Calculated properties

r²SCAN predicts that Hg2SSe (R-3m) has a volume of 22.5 Å³/atom.
PET-OMat-S (machine-learned potential) predicts that Mg (Im-3m) has a volume of 22.6 Å³/atom. In the lab, Mg (P63/mmc) shows a volume of 23.24 Å³/atom (diffraction).
MACE-MPA-0 (machine-learned potential) gives Ge2N2O (Cmc2_1) a volume of 14.2 Å³/atom. In experiments on it, the volume is 13.68 Å³/atom (diffraction).
GFN1-xTB (tight binding) gives Si3Ge2Sn (P3m1) (under uniaxial strain of -1% in the [1-100] direction) a volume of 24.0 Å³/atom.